Calculated properties

KCdIrH₆ (No. 216) by DFT-PBEsol (remark: doubtful) -> hole effective mass (harmonic mean over directions) 4.144 m0
SrAuAg (P-6m2) by optB88-vdW -> formation energy -0.60 eV/atom
TaSb2 (P-1) by DFT-r2SCAN -> density of states N(E) averaged over approximately E_F ± 0.4 eV 0.170 states/eV per atom
GaIn2As2Sb (P3m1) by DFT-PBEsol -> mean atomic volume 28.5 Å³ per atom
ZnCd₃Al₄As₄O₄ (No. 1) by GW (G0W0 from r²SCAN) -> calculated band-gap energy 1.29 eV
D022 VNi₃, +0.8% axial strain in the [001] direction by DFT-r2SCAN -> mean atomic volume 10.9 Å³ per atom [experiment: unstrained VNi3 (I4/mmm): volume = 11.14 Å³/atom (diffraction)]
LaPdZnGe2 (I-4m2), +2% biaxial strain in the (110) plane by LDA+SOC -> density of states N(E) averaged over approximately E_F ± 0.2 eV 0.266 states/eV per atom
CdZn₃Se₂Te₂ (No. 160) by HSEsol -> mean atomic volume 26.5 Å³ per atom
Cd₂OS (No. 8) by GW (G0W0 from r²SCAN) -> calculated smallest direct gap 1.109 eV
MoTeS4 (P2/m), +3% biaxial strain in the (100) plane by r²SCAN+rVV10 (remark: without LO-TO splitting) -> highest phonon wavenumber at q = 0 (without LO–TO splitting) 298 cm^-1
Al₅AsSb₄ (No. 160) by TASK -> hole effective mass (harmonic mean over directions) 0.253 m0
Cd₅S₂Se₃ (No. 166) by TM (remark: doubtful: it includes the strain energy of another functional's geometry) -> formation energy -0.55 eV/atom